zincblende indium phosphide, uniaxial [001] strain of +1.6% | PET-OMat-S+D3(BJ) (machine-learned potential) | atomic volume: 25.7 Å3/atom; vs observed: unstrained InP (F-43m): volume 25.41 Å³/atom (diffraction)
beta1-PdZn | PBEsol | atomic volume: 13.7 Å3/atom; vs observed: volume 14.06 Å³/atom (diffraction)
TiCu intermetallic (R-3m) | EAM (force field) (remark: doubtful: it relaxed to a cell whose proportions differ from the given one's by over 8%) | atomic volume: 15.0 Å3/atom; vs observed: TiCu (P4/mmm): volume 14.08 Å³/atom (diffraction)
tetragonal thallium monosulfide (I4/mcm), under 2 GPa | r2SCAN | atomic volume: 25.2 Å3/atom; vs observed: TlS (I4/mcm) at ambient pressure: volume 25.76 Å³/atom (diffraction)
BaSrZr2O6 (barium strontium zirconium oxide) (Imm2), under 4 GPa | PBEsol | atomic volume: 13.8 Å3/atom
CsRe2P2 (I4/mmm) | PBEsol | atomic volume: 21.8 Å3/atom
yttrium oxide (R3m), under 2 GPa | SevenNet-0 (machine-learned potential) | atomic volume: 15.4 Å3/atom; vs observed: Y2O3 (Ia-3) at ambient pressure: volume 14.89 Å³/atom (diffraction)
nickel tantalate (P-1), (001)-plane biaxial strain: +2% | PET-OMat-S (machine-learned potential) | atomic volume: 13.3 Å3/atom; vs observed: unstrained NiTa2O6 (P42/mnm): volume 11.33 Å³/atom (diffraction)
K2VSbO6 (Fm-3m), under 9 GPa | CHGNet 0.3.0 (machine-learned potential) | atomic volume: 11.7 Å3/atom
AlB2N3 (Cmc21), at 16 GPa | r2SCAN | atomic volume: 6.9 Å3/atom
Co2Cu3 intermetallic (R-3m), (0001)-plane biaxial strain: +3% | EAM (force field) | atomic volume: 12.0 Å3/atom
rocksalt lead selenide (Fm-3m), (111)-plane biaxial strain: +0.5% | LDA | atomic volume: 27.5 Å3/atom; vs observed: unstrained PbSe (Fm-3m): volume 28.67 Å³/atom (298 K, diffraction)
rubidium tetrachloroplatinate (P4/mmm) | PBEsol | atomic volume: 31.5 Å3/atom
KLaHfTiO6 (F-43m), under 9 GPa | PBEsol | atomic volume: 12.1 Å3/atom
Na2TaNbO6 (C2) | r2SCAN+rVV10 | atomic volume: 13.2 Å3/atom
Cd5S2SeTe2 (R3m), uniaxial [0001] strain of -2.25% | Stillinger-Weber (force field) | atomic volume: 28.5 Å3/atom
WTiS2Te2 (P-6m2) | PBE+D3(BJ) | atomic volume: 20.8 Å3/atom
AlYO3 (aluminum yttrium oxide) (P3m1) | PBE | atomic volume: 12.6 Å3/atom; vs observed: AlYO3 (P63/mmc): volume 12.34 Å³/atom (diffraction)
Ru2Mo (C2/c) | PET-MAD-S 1.6 (machine-learned potential) | atomic volume: 14.2 Å3/atom
Ru3O8 (ruthenium oxide) (Cmmm) | LDA | atomic volume: 10.7 Å3/atom
WMoGeSi3 (Cm), (001)-plane biaxial strain: +1% | PBE | atomic volume: 14.4 Å3/atom
2H-silicon carbide, input structure: wurtzite (B4) | EDIP (force field) | atomic volume: 10.4 Å3/atom; vs observed: volume 10.34 Å³/atom (diffraction)
SrZnRuO4 (strontium zinc ruthenium oxide) (I4mm) | PBEsol | atomic volume: 12.4 Å3/atom
Rh4SiAs (R-3m) | PBEsol | atomic volume: 14.8 Å3/atom